Simulation summary

AlAs3In3P (Pm), pressurized to 4.5 GPa | HSE06+D3(BJ) | computed Eg^dir 1.410 eV
GeO8SiTi2 (C2/m), in the Sn2GeSiO8 lattice | HSEsol | computed Eg^dir 2.405 eV
low quartz (O2Si) | PBE | computed Eg^dir 6.156 eV [experimental value: O2Si (P42/mnm): optical gap = 8.75 eV (single crystal, 290 K, optical absorption threshold)]
GeSe2Sn (Pmc21), ε_[100] = -2%, uniaxial | HSE06@PBE | computed Eg^dir 1.399 eV
CsCl-type IRb | GW (G0W0 from PBE) | computed Eg^dir 5.840 eV [experimental value: IRb (rocksalt, Fm-3m): band gap = 6.1 eV]
HfO4Sn (Cmmm), in the SnGeO4 lattice | LDA | computed Eg^dir 3.195 eV
GeI2, two-dimensional crystal | HSE06 | computed Eg^dir 3.196 eV
wolframite-type O4ScTa (P2/c), ε_[001] = +3%, uniaxial | HSE06 | computed Eg^dir 5.585 eV
LuO4Ta (P-4m2), pressurized to 4 GPa | PBE0@PBE | computed Eg^dir 5.884 eV
InS (P63/mmc), on the lattice of InSe | LDA (VWN) | computed Eg^dir 0.240 eV [experimental value: unstrained InS (Pnnm): smallest direct gap = 2.45 eV (single crystal, 290 K, electroreflectance)]
Mg7PbSe6Te2 (Amm2), +2.4% uniaxial strain along [001], other dimensions held | HSE06@PBE | computed Eg^dir 2.620 eV
AlGaIn6S8 (Amm2), +2.4% biaxial strain parallel to (010), zero out-of-plane strain | HSE06@PBE | computed Eg^dir 1.607 eV